Calculated properties

formula & symmetry & case & functional & volume [Å³/atom] & experimental value \\
\hline
hcp Fe & P63/mmc & - & PBE & 10 & Fe (Im-3m): volume 11.70 Å³/atom (8 K, diffraction) \\
Ga3AlP4 & R3m & +1.2% biaxial strain in the (0001) plane & GFN1-xTB (tight binding) & 23 & - \\